{"formula": "franklinite (zinc iron oxide)", "experiment": "volume 10.74 Å³/atom (diffraction)", "xc": "r2SCAN", "average volume per atom [Å3/atom]": 11}